Computed values

tetragonal Os₂LaSi₂ (I4/mmm)
functional: DFT-r2SCAN
mass per unit volume: 10.64 g/cm^3
energy relative to competing phases: -120 meV atom⁻¹
atomization energy per atom: 6.66 eV per atom
D(EF): 0.42 per eV per atom

niningerite (magnesium sulfide)
functional: r2SCAN+rVV10
mass per unit volume: 2.68 g/cm^3
energy relative to competing phases: -846 meV atom⁻¹
atomization energy per atom: 4.15 eV per atom
measured: density 2.68 g/cm³ (pycnometry), cohesive energy 4.04 eV per atom (with the zero-point energy taken out)

hexagonal BiNi₂Sb (P6̄m2)
functional: DFT-r2SCAN
mass per unit volume: 10.23 g/cm^3
energy relative to competing phases: 22 meV atom⁻¹
atomization energy per atom: 3.64 eV per atom
D(EF): 0.52 per eV per atom

hexagonal CdCaSi (P6₃/mmc)
functional: DFT-r2SCAN
mass per unit volume: 4.27 g/cm^3
atomization energy per atom: 3.02 eV per atom
D(EF): 0.055 per eV per atom

orthorhombic Th₂AlGeTe₂ (Immm)
functional: DFT-r2SCAN
mass per unit volume: 8.20 g/cm^3
energy relative to competing phases: 69 meV atom⁻¹
atomization energy per atom: 4.98 eV per atom
D(EF): 0.41 per eV per atom

CoAuO2 (P63/mmc)
functional: r2SCAN+rVV10
mass per unit volume: 11.03 g/cm^3
energy relative to competing phases: -67 meV atom⁻¹
atomization energy per atom: 4.59 eV per atom

rhombohedral HgBiO₂Cl (R3̄m)
functional: r2SCAN+rVV10
mass per unit volume: 7.80 g/cm^3
energy relative to competing phases: 218 meV atom⁻¹
atomization energy per atom: 2.92 eV per atom

Sr(OH)I (Pnma)
functional: r2SCAN+rVV10
mass per unit volume: 4.43 g/cm^3
energy relative to competing phases: -77 meV atom⁻¹
atomization energy per atom: 4.21 eV per atom

monoclinic calcium peroxide (C2/c)
functional: r2SCAN+rVV10
mass per unit volume: 3.28 g/cm^3
energy relative to competing phases: -19 meV atom⁻¹
atomization energy per atom: 4.86 eV per atom
measured: CaO2 (I4/mmm): density 3.23 g/cm³

orthorhombic scandium fluoride (Pnma)
functional: r2SCAN+rVV10
mass per unit volume: 4.05 g/cm^3
energy relative to competing phases: -4211 meV atom⁻¹
atomization energy per atom: 6.00 eV per atom
measured: density 4 g/cm³ (ScF3(II), orthorhombic, X-ray density, metastable phase made at 100 kbar); ScF3 (Pm-3m): cohesive energy 5.86 eV per atom (heats of formation)

tetragonal bismuth oxytelluride (I4/mmm)
functional: r2SCAN+rVV10
mass per unit volume: 9.58 g/cm^3
energy relative to competing phases: -32 meV atom⁻¹
atomization energy per atom: 3.68 eV per atom

cubic FeLaBaH₇ (F4̄3m)
functional: DFT-r2SCAN
mass per unit volume: 5.20 g/cm^3
energy relative to competing phases: 151 meV atom⁻¹
atomization energy per atom: 3.08 eV per atom